Calculated properties

zinc monosulfide (P3m1, #156), under uniaxial strain of -3.6% in the [0001] direction by Stillinger-Weber (force field) => volume 20 Å³/atom [measured: unstrained ZnS (P63mc): volume 19.81 Å³/atom (diffraction)]
La4Se3S (Pm-3m) by PBE => density 6.171 g/cm³, mean distance to the nearest neighbour 3.027 Å, lattice constant a 6.054 Å, mean distance from the La site to its 6 nearest neighbours 3.027 Å
F8In2Ni (P2_1/c, #14) by PBE+U => magnetic moment 0.2 μB/atom
anti-Ruddlesden-Popper Ca4OP2 by r²SCAN+D3(BJ) => volume 21 Å³/atom
HfTiSi (F-43m) by PET-OMat-S (machine-learned potential) => volume 21 Å³/atom
sodium lanthanum titanate (Amm2, #38), shear strain of +3.6% between the [010] and [001] directions by PBE (remark: doubtful) => hole mass (harmonic mean over directions) 1.323 m_e
zirconium orthogermanate (I-4m2, #119) by PBEsol => static dielectric constant 13
HfO8Ti2Zr (Pm, #6), shear strain of +4.5% between the [001] and [010] directions by PBEsol => mean distance to the nearest neighbour 1.882 Å, shortest distance from Ti to its first shell of neighbours 1.787 Å, longest distance from Ti to its first shell of neighbours 2.006 Å
Bi2O3 (Pn-3m) by PBE (remark: doubtful) => density of states within about 0.2 eV of the Fermi level 0.372 states/eV per atom
Ni4GeSi (Pmn21) by PBE => density of states within about 0.4 eV of the Fermi level 0.442 states/eV per atom
Ga6O (R-3m, #166) by MACE-MPA-0 (machine-learned potential) => volume 21 Å³/atom
MoTa (R-3m, #166) by PBEsol => formation energy 0.2 eV/atom